Crystal, Symmetry, Case, measured, Method, Remark, Result
orthorhombic AlCdPt4Zn2, No. 38, -, -, GGA-PBEsol, -, formation energy from the elements -0.59 eV per atom
Cu3NiAl4, P4/mmm, -, -, r²SCAN, -, formation energy from the elements -0.33 eV per atom
BaAgIn6, P4/mmm, "Pt substituting for Ag, 1 in 4", -, r²SCAN, -, unit-cell edge length a 4.948 Å; c 9.003 Å; mean distance between the dopant and its 8 nearest neighbours 2.820 Å; ΔV/V (per-atom volumes) -1.229 %
monoclinic MoNbSe6W, No. 8, "As on the Se site (site 3 of 6), 1 in every 18 substituted", -, HSE06+D3(BJ), doubtful: it includes the strain energy of another functional's geometry, energy of substitution 1.65 eV
monoclinic hafnium trisulfide, No. 11, "Bi on the S site (site 3 of 3), 1 in every 24 substituted", -, r²SCAN+D3(BJ), -, energy of substitution 4.53 eV
triclinic Cu4Pt7, No. 2, "(010) facet, film thickness 13.8 Å", -, rMS-RPBEl, doubtful: it includes the strain energy of another functional's geometry, E_surf 1.97 J/m^2
hexagonal AsCsZn, No. 187, -, -, r²SCAN+SOC, -, calculated bandgap 0.67 eV
SrLaFeSnO6, Pc, "neutral O vacancy (site 4 of 6), 40-atom cell", -, HSE06, not the ground state, displacement d_max of the most displaced host atom 0.294 Å
ZrNi2Al5, I4/mmm, "W substituting for Zr, 1 in 5", -, r²SCAN, -, energy of substitution 2.10 eV
trigonal Pt2S5Se3Sn2, No. 156, "neutral Se on the Pt site (next to 6 S), 36-atom supercell", -, r²SCAN+D3(BJ), -, calculated max. energy gap near E_F 0.410 eV; calculated gap between the highest occupied and lowest unoccupied levels 0.410 eV
Ga2BAs2Sb, Imm2, -, -, HSE06, -, calculated minimum direct band gap 1.741 eV
trigonal S3Se5Sn4, No. 156, "P on the Se site (site 2 of 5), 1 in every 15 substituted", -, r²SCAN+D3(BJ), -, total spin moment per cell 1 Bohr magnetons; largest local magnetic moment (spin contribution) 0.286 Bohr magnetons
monoclinic C4Ga4Mn2MoTa5, No. 8, distant dopant pair, -, HSE06, doubtful: it includes the strain energy of another functional's geometry, pair interaction energy E_int (negative values indicate attraction) -0.591 eV
tetragonal lithium oxide, No. 136, "(001) facet, film thickness 9.2 Å", bulk Li2O (Fm-3m): band gap 8.0 eV, HSE06, -, calculated bandgap 4.42 eV
La3Pt8Ni, R-3m, -, -, SOGGA, -, density of states N(E) averaged over approximately E_F ± 0.4 eV 0.687 states/eV per atom
orthorhombic BiHf4In, No. 65, -, -, vdW-DF-C09, -, density of states N(E) averaged over approximately E_F ± 0.4 eV 0.706 states/eV per atom
Sc6In2N, Fm-3m, -, -, AM05, -, density of states N(E) averaged over approximately E_F ± 0.4 eV 0.904 states/eV per atom
Mg2Pt5Sb, Pbam, "neutral Sb vacancy, 32-atom cell", -, AM05, -, density of states N(E) averaged over approximately E_F ± 0.4 eV 0.332 states/eV per atom
tetragonal PtY5Zn4, No. 123, -, -, HSE06, -, density of states N(E) averaged over approximately E_F ± 0.2 eV 0.640 states/eV per atom
orthorhombic silicon disulfide, -, -, -, HSE06+D3(BJ), -, calculated max. energy gap near E_F 3.751 eV; calculated gap between the highest occupied and lowest unoccupied levels 3.751 eV
ZrTi2Al5, C2/m, "neutral Zr vacancy, 32-atom cell, from the pure elements", -, MACE-MPA-0 (machine-learned potential), -, E_f 2.80 eV
triclinic AlGa5P2Sb4, No. 1, "neutral P on the Sb site (next to 4 Ga), 24-atom cell, chemical potentials of the pure elements", -, LDA, doubtful: it includes the strain energy of another functional's geometry, E_f -0.10 eV
trirutile zinc tantalate, -, -, -, r²SCAN+D3(BJ)-ATM, -, "orientationally averaged electronic relative permittivity ε_r,∞ 5.096; polarization-averaged long-wavelength refractive index 2.257"
orthorhombic Ag2GeS2Te, No. 44, "(100) facet, film thickness 8.3 Å", -, optB88-vdW, -, valence band maximum below the vacuum level 5.65 eV